Calculated properties

chalcopyrite AlAgSe2
functional: DFT-PBEsol
volume: 24.1 Å³ per atom
experiment: volume 23.83 Å³/atom (diffraction)